First-principles data

According to HSE06+D3, AsOF (space group Cc) (+2% biaxial strain in the (100) plane) has a calculated band-gap energy of 5.57 eV. At the DD-RSH-CAM level, Sr2Y2O5 (space group P4/mmm) shows a calculated band-gap energy of 4.66 eV. According to hybrid DFT (HSE06), MgHg4SeTe4 (space group R3m) (cell parameters taken from MgCd4SeTe4) has a calculated band-gap energy of 0.00 eV. At the rSCAN level, OsIn3 (space group P42/mnm) shows a calculated band-gap energy of 0.56 eV. According to hybrid DFT (HSE06), Pt2Ni (space group P-3m1) has a calculated band-gap energy of 0.00 eV. At the HSE06+D3(BJ) level, Ti3PtS8 (space group P-3m1) (cell parameters taken from Hf3PtS8) shows a calculated band-gap energy of 1.02 eV. At the hybrid DFT (HSE06) level, RbCrSe2 (space group C2/c) (remark: doubtful: it relaxed to a cell whose proportions differ from the given one's by over 8%) shows a calculated band-gap energy of 1.74 eV. At the TPSS level, Hg5SeTe4 (space group I-4m2) shows a calculated band-gap energy of 0.00 eV. At the LC-ωPBE level, MgCdHg2Se4 (space group P-1) ((010) in-plane biaxial strain of -2.4%) shows a calculated band-gap energy of 6.54 eV. In the lab, unstrained WC (P-6m2) shows a band gap of 0 eV (a metal, no gap). According to hybrid DFT (HSE06), hexagonal WC (space group P-6m2) (-0.75% biaxial strain in the (11-20) plane) has a calculated band-gap energy of 0.00 eV. Measurements on unstrained Sb2SeTe2 (R-3m) find a band gap of 0.34 eV (296 K, optical transmission). According to r²SCAN+D4, tetradymite-type Sb2SeTe2 (space group R-3m) (+3.6% shear strain between [1-100] and [0001]) (remark: doubtful: the gap is so narrow that the bands may be crossed or inverted) has a calculated band-gap energy of 0.12 eV. According to hybrid DFT (HSE06), MnCo5Tl6 (space group Cmmm) (+2% biaxial strain in the (001) plane) has a calculated band-gap energy of 0.00 eV. According to MS-B86bl, InGa4Al2As7 (space group R3m) has a calculated band-gap energy of 0.42 eV. According to hybrid DFT (HSE06), Pd6SbTe2 (space group I4mm) has a calculated band-gap energy of 0.00 eV. At the HSE06+D3(BJ) level, C5H12N2S (space group P21/c) (at a pressure of 2 GPa) shows a calculated band-gap energy of 5.13 eV. At the GW (G₀W₀@HSE06) level, Pb5S2Se2Te (space group C2/m) (-0.75% uniaxial strain along [010]) shows a calculated band-gap energy of 0.83 eV. According to DD-PBE0, MgCu2SiS2TeSe (space group P1) has a calculated band-gap energy of 1.85 eV. At the evGW@r²SCAN level, C6H9FO4 (space group P212121) (at a pressure of 6 GPa) shows a calculated band-gap energy of 8.46 eV. At the HSE06+D3(BJ) level, C4H20B4Br2N2O6 (space group P-1) (at a pressure of 3 GPa) shows a calculated band-gap energy of 4.95 eV. At the PBEsol+DMFT level, W2CoCuAl4 (space group R-3m) shows a calculated band-gap energy of 0.00 eV. According to HISS, TaCoSe5 (space group Cmcm) (ε_[100] = +2.25%, uniaxial) has a calculated band-gap energy of 0.00 eV. According to HSEsol, V3MoC4 (space group P4/mmm) has a calculated band-gap energy of 0.00 eV. According to DFT (r2SCAN), Co5PtAl6 (space group Cmmm) has a calculated band-gap energy of 0.00 eV. According to AM05, Hg2SnS2Te (space group P3m1) has a calculated band-gap energy of 0.00 eV.